Within DFT-PBE, palladium (Pd) (Fm-3m) is found to have a V/N of 15 A^3/atom. Experiment gives it a volume of 14.75 Å³/atom (diffraction).
Within revTPSS, CuGaO2 (P4/mmm) is found to have an average DOS within approximately ±0.2 eV of the Fermi level of 0.469 states/eV per atom and a mean magnitude of the group velocity on the Fermi surface of 4.056 10⁵ m/s.
Within DFT-PBE, CsAuF2 (R-3m) is found to have a heat of formation of -1.3 eV atom⁻¹.
Within PET-MAD-S 1.6 (machine-learned potential), ordered In0.75Ga0.25P (Cm) ((100)-plane biaxial strain: -0.5%) is found to have a V/N of 24 A^3/atom.